Calculated properties

* MgZnO2 (Pna21): HSE06 magnetic moment 0.00 μB per atom
* Nb2CuZn3Ga2 (Fmmm, no. 69), spin-orbit: if heavy: phonons alone in r²SCAN, at 300 K phonon-limited resistivity at 300 K 10.43 μΩ cm, mean free path of electrons at 300 K in r2SCAN, with any correction for spin-orbit coupling 16.8 nm
* BaLaScTaO6 (F-43m, no. 216): r2SCAN magnetic moment 0.00 μB per atom
* LiMg5B10C2 (Amm2, no. 38), spin-orbit: if heavy: r2SCAN logarithmic mean energy of the phonons that couple in r2SCAN, with any correction for spin-orbit coupling 67.4 meV, London penetration depth without defects in r2SCAN, with any correction for spin-orbit coupling 46 nm, coherence length without defects in r2SCAN, with any correction for spin-orbit coupling 659 nm, spread of the superconducting gap over the Fermi surface in r2SCAN, with any correction for spin-orbit coupling 172 %, product of λ and the phonons' mean square energy in r2SCAN, with any correction for spin-orbit coupling 2320 meV²
* titanium dioxide (C2/m, no. 12): r2SCAN formation energy -3.30 eV per atom; vs experiment: TiO2 (phase not stated): formation enthalpy = -224.6 kcal/mol
* NbMo2Tc3 (P-3m1), (10-10) surface: r²SCAN+rVV10 surface energy 3.22 J/m²
* Be4Si11H21 (P-1): r2SCAN volume 16.4 Å³ per atom
* cesium platinide (P63/mmc, no. 194): r2SCAN volume 38.0 Å³ per atom
* TlMoO4 (P-3m1, no. 164): PBEsol calculated least direct gap 3.02 eV, calculated band gap with spin-orbit coupling 2.88 eV
* (10-2) Sr3Ge2P2 surface (P21/m, no. 11): r²SCAN+rVV10 surface energy 0.67 J/m²
* Fe8O9 (P-1, no. 2): r²SCAN+U largest atomic moment 3.95 μB, magnetisation 0.00 T, lead of parallel spins over the best other order -49 meV per magnetic atom
* Hf4NbN5 (I4/m, no. 87): r2SCAN magnetic moment 0.00 μB per atom
* CoCuAl3 (Cmcm, no. 63): r2SCAN formation energy -0.32 eV per atom
* Ni3Sb (Pm-3m): r²SCAN, at 300 K with vibrations volume at 300 K with vibrations by r2SCAN 12.76 Å³ per atom; vs experiment: Ni3Sb (Pmmn): volume = 13.02 Å³/atom (diffraction)
* zinc chromate (Cmcm, no. 63): r2SCAN shear modulus 43 GPa, Young's modulus 109 GPa
* (0001) CaPtO3 surface (R-3, no. 148): r2SCAN surface energy 0.76 J/m²